Benchmark for K7PbBi2B15O30 (R32)

Volume
- expt.: 13.91 Å³/atom (296 K, diffraction)
- calculated, r2SCANh: 14.28 Å³/atom
- calculated, r²SCAN: 14.35 Å³/atom